Computed values

Rb2CuVS4 (Fddd)
functional: r²SCAN
optical dielectric constant calculated with r2SCAN: 4.36

AgZnGaS3 (Cm)
functional: r²SCAN
optical dielectric constant calculated with r2SCAN: 6.04

Cu2MgSiSe2S2 (C2)
functional: r²SCAN
optical dielectric constant calculated with r2SCAN: 6.59

LaAgOS (P4/nmm)
functional: r²SCAN
optical dielectric constant calculated with r2SCAN: 6.23

ordered ZnTe0.2Se0.8 (I-4m2, tetragonal)
functional: r²SCAN
optical dielectric constant calculated with r2SCAN: 6.75

N2OTi2 (P1, triclinic)
functional: r²SCAN
optical dielectric constant calculated with r2SCAN: 9.98

GeIn2Se (I-42d, tetragonal)
functional: r²SCAN
optical dielectric constant calculated with r2SCAN: 13.53

CuAu-I ordered InGaAs2 (P-4m2)
functional: r²SCAN
optical dielectric constant calculated with r2SCAN: 12.61

InSbSe (Pnma, orthorhombic)
functional: r²SCAN
optical dielectric constant calculated with r2SCAN: 11.99

LaLuO3 (Pnma, orthorhombic)
functional: r²SCAN
optical dielectric constant calculated with r2SCAN: 4.37

Y3InO6 (P1)
functional: r²SCAN
optical dielectric constant calculated with r2SCAN: 3.84

BaCdSe2 (Pnma)
functional: r²SCAN
optical dielectric constant calculated with r2SCAN: 6.22

ordered Cd0.25Zn0.75S (P-43m, cubic)
functional: r²SCAN
optical dielectric constant calculated with r2SCAN: 5.46

Al8In3P12Tm (P1, triclinic)
functional: r²SCAN
optical dielectric constant calculated with r2SCAN: 7.95

ordered Ga0.25Al0.75As (P-43m, cubic)
functional: r²SCAN
optical dielectric constant calculated with r2SCAN: 8.95

SnBr4 (P21/c)
functional: r²SCAN
optical dielectric constant calculated with r2SCAN: 3.31

Ca3MgTe4 (P4/mmm, tetragonal)
functional: r²SCAN
optical dielectric constant calculated with r2SCAN: 6.38

CuGa5Se8 (C2)
functional: r²SCAN
optical dielectric constant calculated with r2SCAN: 7.78
lab value: CuGa5Se8 (tetragonal ordered vacancy compound, I-42m): electronic permittivity 7 (300 K, spectroscopic ellipsometry)

NaAgF4 (I4/mcm)
functional: r²SCAN
optical dielectric constant calculated with r2SCAN: 2.73

α-AgO3V
functional: r²SCAN
optical dielectric constant calculated with r2SCAN: 4.97

K3Sc(PO4)2 (P-3m1)
functional: r²SCAN
optical dielectric constant calculated with r2SCAN: 2.79

FNTh (R-3m, rhombohedral)
functional: r²SCAN
optical dielectric constant calculated with r2SCAN: 4.94

Ca2Ge3O8 (C2/m, monoclinic)
functional: r²SCAN
optical dielectric constant calculated with r2SCAN: 3.40

GaK3Te3 (P21/c, monoclinic)
functional: r²SCAN
optical dielectric constant calculated with r2SCAN: 4.57